{"compound": "HfTa2C3", "space_group": "P-3m1", "system": "-1.2% biaxial strain in the (0001) plane", "method": "SevenNet-0 (machine-learned potential)", "volume [Å³ per atom]": 11.5}
{"compound": "AgBiPCl", "system": "nanosheet, +1% biaxial strain in its plane", "method": "DFT (PBEsol)", "energy relative to the unstrained cell [meV/atom]": 0.331, "mean in-plane stress, positive in tension [N/m]": 0.034}
{"compound": "SrAl2", "space_group": "Fd-3m", "system": "on the lattice of BaAl2", "method": "DFT (PBEsol)", "bulk modulus [GPa]": 38}
{"compound": "tetragonal Ag₆Cr₂O₈BrCl", "space_group": "P4mm, No. 99", "system": "-1% uniaxial strain along [100]", "method": "DFT-LDA", "energy relative to the unstrained cell [meV/atom]": 0.241, "uniaxial stress, positive in tension [GPa]": -0.488}
{"compound": "IrNiGe", "space_group": "P63/mmc", "method": "rev-vdW-DF2", "remark": "doubtful: it includes the strain energy of another functional's geometry", "formation energy [eV per atom]": -0.12}
{"compound": "monoclinic Pb₂ZrGeN₄", "space_group": "Cm, No. 8", "system": "at 5 GPa", "method": "DFT (PBEsol)", "longest distance from Ge to its first shell of neighbours [Å]": 1.867, "change in volume [%]": -5.140}
{"compound": "Ga2Al2GeO8", "space_group": "C2/m", "system": "-1% uniaxial strain along [001]", "method": "DFT (PBEsol)", "energy relative to the unstrained cell [meV/atom]": 0.866, "uniaxial stress, positive in tension [GPa]": -2.579}
{"compound": "orthorhombic Ag₃CuIn₄", "space_group": "Pmm2, No. 25", "method": "r2SCAN meta-GGA", "volume [Å³ per atom]": 20.4}
{"compound": "Y3Ag2AuMg3", "space_group": "Amm2", "method": "PET-OMAD-S (machine-learned potential)", "volume [Å³ per atom]": 22.3}
{"compound": "HfSnS4", "space_group": "P-4m2", "system": "on the lattice of HfTiS4", "method": "DFT (PBEsol)", "mean distance to the nearest neighbour [Å]": 2.455, "mean distance from the Sn site to its 4 nearest neighbours [Å]": 2.486}
{"compound": "Cu2NiSn", "space_group": "Pm", "system": "+1% uniaxial strain along [100]", "method": "DFT (PBE)", "volume [Å³ per atom]": 14.3, "lab value": "unstrained Cu2NiSn (Fm-3m): volume 13.26 Å³/atom (diffraction)"}
{"compound": "orthorhombic HfTi₂VS₈", "space_group": "Pmmm, No. 47", "method": "r2SCAN meta-GGA", "net magnetic moment [μB per atom]": 0.09}
{"compound": "macedonite (lead(II) titanate)", "method": "DFT (PBEsol)", "volume [Å³ per atom]": 12.7, "lab value": "volume 12.66 Å³/atom (90 K, diffraction)"}
{"compound": "rhombohedral Ti₈C₅", "space_group": "R3̄m, No. 166", "system": "+0.5% biaxial strain in the (0001) plane", "method": "PET-OMAD-S (machine-learned potential)", "energy relative to the unstrained cell [meV/atom]": 0.655, "mean in-plane stress, positive in tension [GPa]": 1.670}
{"compound": "orthorhombic TiMoSi₄", "space_group": "F222, No. 22", "method": "r2SCAN meta-GGA", "density of states within about 0.2 eV of the Fermi level [states/eV per atom]": 0.314}
{"compound": "zinc-blende ZnSe", "system": "+2.4% biaxial strain in the (001) plane", "method": "WC", "calculated smallest direct gap [eV]": 1.123, "lab value": "ZnSe (F-43m): band gap 2.7 eV (p-type)"}
{"compound": "monoclinic RuRh", "space_group": "C2/m, No. 12", "method": "DFT (PBEsol)", "lattice constant a [Å]": 8.847, "lattice constant b [Å]": 2.660, "lattice constant c [Å]": 4.629, "density [g/cm³]": 12.63, "mean distance to the nearest neighbour [Å]": 2.644, "β of the conventional cell [°]": 99.88}
{"compound": "tetragonal TiNb₃Co₄", "space_group": "P4/mmm, No. 123", "system": "-2% biaxial strain in the (001) plane", "method": "PW91", "net magnetic moment [μB per atom]": 0.73}
{"compound": "rhombohedral cesium tribromogermanate", "space_group": "R3m, No. 160", "system": "+2% biaxial strain in the (0001) plane", "method": "WC", "calculated smallest direct gap [eV]": 1.577}
{"compound": "orthorhombic ScAlN₂", "space_group": "Pna2₁, No. 33", "system": "-2.25% biaxial strain in the (100) plane", "method": "DFT (PBEsol)", "energy relative to the unstrained cell [meV/atom]": 5.355, "mean in-plane stress, positive in tension [GPa]": -3.179}
{"compound": "hexagonal NbReS₂Se₂", "space_group": "P6̄m2, No. 187", "system": "+3% biaxial strain in the (0001) plane", "method": "optB88-vdW", "density of states within about 0.2 eV of the Fermi level [states/eV per atom]": 0.751, "energy relative to the unstrained cell [meV/atom]": 24.54, "mean in-plane stress, positive in tension [GPa]": 6.135}
{"compound": "hexagonal MnRu₃B₂C₂", "space_group": "P6̄m2, No. 187", "method": "DFT-LDA", "volume [Å³ per atom]": 9.2}
{"compound": "tetragonal Mg₂TeS", "space_group": "P4/mmm, No. 123", "method": "SevenNet-l3i5 (machine-learned potential)", "elastic constant C44 [GPa]": 30.83, "Poisson's ratio (Hill average)": 0.263, "longitudinal speed of sound in a polycrystal [km/s]": 4.991, "transverse speed of sound in a polycrystal [km/s]": 2.829, "elastic Debye temperature [K]": 332.8}
{"compound": "cubic IrNiSi", "space_group": "F4̄3m, No. 216", "method": "DFT-LDA", "formation energy [eV per atom]": -0.01}